First-principles data

formula & space group & functional & volume [Å³/atom] & experiment \\
\hline
B$_{4}$SbAs$_{3}$ & P-43m, No. 215 & PBEsol & 15 & - \\
MgO & - & PBE & 10 & volume = 9.28 Å³/atom (77 K, diffraction) \\